C14H6K2O18Tb2 (P-1): theory against experiment

Volume: experiment: 11.90 Å³/atom (293 K, diffraction) | calculated: r2SCAN+rVV10 11.44 Å³/atom